Calculated properties

DFT (PBEsol) gives KFeSe2 in C2/c (ε_biax = +0.75% in the (001) plane) a max. atomic spin moment m_s of 2.699 μ_B, a strain energy per atom of 0.274 meV atom⁻¹ and an avg. in-plane stress (+ = tension) of 0.289 GPa. Experimentally, unstrained KFeSe2 (C2/c) has an ordered moment of 3 μB (powder, for Fe, neutron diffraction).
HSE06 hybrid DFT predicts that MnS6F2 in C2/m (spins alternating (010) planes) has a max. atomic spin moment m_s of 4.266 μ_B.
r²SCAN+rVV10 gives MgCu2Cl6 in C2/m a max. atomic spin moment m_s of 0.600 μ_B.
DFT-LDA predicts that CrNiSi in Pnma (spins up-down-up-down) has a max. atomic spin moment m_s of 0.768 μ_B.
rVV10+U gives fluorite NpO2 a max. atomic spin moment m_s of 2.714 μ_B.
HSE03 predicts that VOF in P4_12_12 has a max. atomic spin moment m_s of 1.640 μ_B.
mBEEF gives Co2PdSiO4 in Fmm2 (ε_biax = +3% in the (001) plane) a max. atomic spin moment m_s of 2.532 μ_B, a strain energy per atom of 8.235 meV atom⁻¹ and an avg. in-plane stress (+ = tension) of 4.104 GPa.
PBEsol+SOC gives RbReF6 in Fm-3m a max. atomic spin moment m_s of 1.429 μ_B and a highest atom-resolved orbital moment m_L in absolute value of 0.732 μ_B.
DFT (PBEsol) gives Hf3VO8 in P-4m2 a max. atomic spin moment m_s of 1.044 μ_B.
rev-vdW-DF2 predicts that MnS2 in P6_3mc (up-down-up-down spin configuration) has a max. atomic spin moment m_s of 2.704 μ_B, an energy relative to the ferromagnetically initialized state of -3.157 meV per Mn atom and an electronic DOS in a window of about ±0.4 eV centered on the Fermi energy of 0.460 states/eV per atom. In the lab, MnS2 (Pa-3) shows an ordered moment of 5 μB (for Mn, 4.2 K).
HSE06 hybrid DFT gives MgVN2 in R-3m (↑↓↑↓ spin stacking of (0001) planes) a max. atomic spin moment m_s of 0.890 μ_B.
TASK predicts that VF4 in P2_1/c (FM ordering) has a max. atomic spin moment m_s of 1.098 μ_B.
HSE06 hybrid DFT gives Fe7Pb7F34 in C2/m (remark: not the ground state) a max. atomic spin moment m_s of 4.242 μ_B.
PBE0-1/3 gives BaMnCO3F2 in P6_3/m (FM ordering) a max. atomic spin moment m_s of 4.380 μ_B.
HSE06 hybrid DFT gives MgV5O12 in C2 a max. atomic spin moment m_s of 1.898 μ_B.
r²SCAN50 predicts that MoTlOCl4 in C2 (under uniaxial strain of +1% in the [001] direction) has a max. atomic spin moment m_s of 0.943 μ_B.
LAK predicts that Mg3ZnV2O8 in R-3m has a max. atomic spin moment m_s of 1.039 μ_B.
r2SCAN meta-GGA predicts that Cs2ReCl6 in Fm-3m has a max. atomic spin moment m_s of 2.485 μ_B and a median optical transition energy of 9.463 eV.
HSE06 hybrid DFT gives NiO in R3m a max. atomic spin moment m_s of 1.755 μ_B. In the lab, NiO (rock salt, Fm-3m) shows an ordered moment of 2 μB (for Ni).
GAM gives Ca3NiO4 in R-3c a max. atomic spin moment m_s of 1.264 μ_B.
PBEsol+U gives KMnCl3 in Pm-3m a max. atomic spin moment m_s of 4.558 μ_B. Experimentally, KMnCl3 (α, Pnma) has an ordered moment of 4.6 μB (for Mn).
DFT (PBEsol) gives MnHfF6 in Fm-3m (noncollinear tetrahedral spin configuration) a max. atomic spin moment m_s of 4.580 μ_B and an energy relative to the ferromagnetically initialized state of -1.435 meV per Mn atom.
SOGGA11 predicts that ZnMn2CrO6 in R3 (ε_biax = -0.75% in the (0001) plane) has a max. atomic spin moment m_s of 3.145 μ_B.
LDA+U+SOC predicts that UO2Br in Cmcm (under uniaxial strain of +0.8% in the [100] direction) has a max. atomic spin moment m_s of 0.221 μ_B and a highest atom-resolved orbital moment m_L in absolute value of 0.507 μ_B.